compound & symmetry & system & theory & remark & result & observed \\
\hline
LiO & P-6m2 & - & WC & - & volume per atom 8 A^3/atom & LiO (P63/mmc): volume 8.47 Å³/atom (diffraction) \\
SrSn₂ & P-3m1 & - & hybrid DFT (HSE06) & - & N(E) within ~0.2 eV of EF 0.073 states/eV per atom & - \\
CsHF & C2/m & +0.75% uniaxial strain along [100] & DFT (PBEsol) & - & lattice parameter a 5.878 Å; length of lattice vector b 5.822 Å; c 8.539 Å; ρ 3.689 g/cc; average distance from each atom to its closest neighbor 1.984 Å; shortest bond length from H to its first coordination sphere 0.773 Å & - \\
NiGaP & F-43m & - & DFT (r2SCAN) & - & λe-ph 0.404; conduction-electron mean free path at 300 K 6.626 nm & - \\
Zr₂AgAuZn₂ & P-6m2 & - & SOGGA & - & elastic constant C33 181.3 GPa; elastic constant C44 37.73 GPa; νH 0.308; longitudinal sound velocity vl (polycrystalline) 4.543 km/s; transverse acoustic velocity vT in polycrystalline form 2.394 km/s; ΘD (elastic) 309.7 K & - \\
Zr₂Hf₂CoIrSi₄ & C222 & on the lattice of Zr2Ta2CoIrSi4 & PBEsol+DMFT & - & largest lasting magnetic moment of any d shell in the paramagnetic regime 0.441 μB; maximum instantaneous local moment of a d shell 1.466 μB; quasiparticle mass enhancement 1.240 & - \\
Sc₄La₃BiO₁₂ & P1 & - & DFT (r2SCAN) & doubtful & electron band mass 0.85 m_e & - \\
K₂BeGeCl₆ & R3 & - & MS-B86bl & - & theoretical minimum vertical band gap 4.834 eV & - \\
gallium phosphide & Cmc2₁ & - & DFT (r2SCAN) & - & ΘD (elastic) 454.2 K & GaP (sphalerite, F-43m): Debye temperature 446 K \\
ordered Sc₀.₇₅Al₀.₂₅N & Cmmm & -1.5% biaxial strain in the (001) plane, other dimensions held & DFT (r2SCAN) & - & theoretical energy gap 0.6 eV & - \\
CaAuO₂ & C2/m & - & vdW-DF2 & - & electron band mass 0.33 m_e & - \\
Ge₂Sn₄SiC & Amm2 & - & DFT (r2SCAN) & - & volume per atom 25 A^3/atom & - \\
LuHfSbO₆ & P312 & - & DFT (r2SCAN) & - & enthalpy of formation -2.9 eV per atom & - \\
MgScIrSi & F-43m & - & DFT (r2SCAN) & - & directionally averaged hole effective mass (harmonic mean) 0.422 m_e & - \\
NaYAs2O7 & C2 & +2% uniaxial strain along [100] & HSE06+BSE & - & lowest direct exciton binding energy 1.229 eV; lowest bright exciton energy 4.635 eV; refractive index n at 589 nm with electron-hole interaction 1.805 & - \\
Ag2MgGeSe2Te2 & C2 & on the lattice of Ag2CdGeSe2Te2 & SevenNet-0 (machine-learned potential) & without LO-TO splitting & highest phonon wavenumber at q = 0 (without LO–TO splitting) 236 cm-1 & - \\
ordered Hf₀.₅Zr₀.₅N & Pmma & - & r2SCAN+SOC & - & N(E) within ~0.2 eV of EF 0.262 states/eV per atom & - \\
SrMgCuZn & R3m & - & DFT (PBEsol) & - & ΘD (elastic) 233.8 K & - \\
ordered Mg₀.₅Zn₀.₅O & R-3m & - & hybrid DFT (HSE06) & - & theoretical energy gap 4.1 eV & Mg0.5Zn0.5O (alloy, P63mc): band gap 4.5 eV (film) \\
L12 Ni₃Co & - & - & DFT (PBEsol) & - & magnetic moment per atom 0.9 Bohr magnetons per atom & Co0.25Ni0.75 (alloy, Fm-3m): saturation moment per atom 0.89 μB \\
CaCd₂Zn₂Se₅ & R3m & - & LAK & - & theoretical energy gap 1.6 eV & - \\
In₂GaAlP₃Sb & Cm & -1% biaxial strain in the (001) plane & hybrid DFT (HSE06) & - & lattice parameter a 8.207 Å; length of lattice vector b 8.135 Å; c 5.929 Å; ρ 4.539 g/cc; average distance from each atom to its closest neighbor 2.465 Å; shortest bond length from Al to its first coordination sphere 2.399 Å & - \\
YInN2 & P3m1 & - & DFT (PBEsol) & doubtful & orientationally averaged electronic relative permittivity εr,∞ 8.015; lattice thermal conductivity (κxx + κyy + κzz)/3 at 300 K 28.74 W m-1 K-1; κ_lat ⊥ c at 300 K 31.60 W m-1 K-1; κL along the c axis at 300 K 23.03 W m-1 K-1; directionally averaged lattice thermal conductivity at 300 K without isotope scattering 28.79 W m-1 K-1; static refractive index n(0) averaged over directions 2.831 & - \\
Cu₂CdTiS₄ & I-42m & -1.5% uniaxial strain along [100] & GLLB-SC & - & theoretical minimum vertical band gap 1.818 eV & - \\
MgZnTiSnO6 & R3 & - & DFT (r2SCAN) & - & volume per atom 11 A^3/atom & - \\
lanthanum indate & P6₃/mmc & -2.4% biaxial strain in the (0001) plane & mTASK & - & theoretical minimum vertical band gap 4.135 eV & - \\
InGaAl2Sb4 & I-4 & - & DFT (PBEsol) & - & transverse acoustic velocity vT in polycrystalline form 2.336 km/s; ΘD (elastic) 248.4 K & - \\
AuCu & I4₁/amd & - & DFT (r2SCAN) & without LO-TO splitting & highest phonon wavenumber at q = 0 (without LO–TO splitting) 171 cm-1 & - \\
ordered Mg₀.₈Zn₀.₂O & I4/m & - & MACE-MPA-0 (machine-learned potential) & without LO-TO splitting & highest phonon wavenumber at q = 0 (without LO–TO splitting) 492 cm-1 & - \\
Sr₃PbO₄ & Amm2 & +1.5% biaxial strain in the (100) plane & r2SCAN+rVV10+SOC & - & volume per atom 18 A^3/atom & - \\
KInO₂ & P6₃/mmc & +1% biaxial strain in the (11-20) plane & hybrid DFT (HSE06) & - & theoretical minimum vertical band gap 3.697 eV; energy relative to the unstrained structure 1.702 meV per atom; average of the two in-plane principal stresses (tension taken as positive) 1.857 GPa & - \\
AlGa₂PAs₂ & I-4m2 & - & DFT (PBEsol) & - & enthalpy of formation -0.4 eV per atom & - \\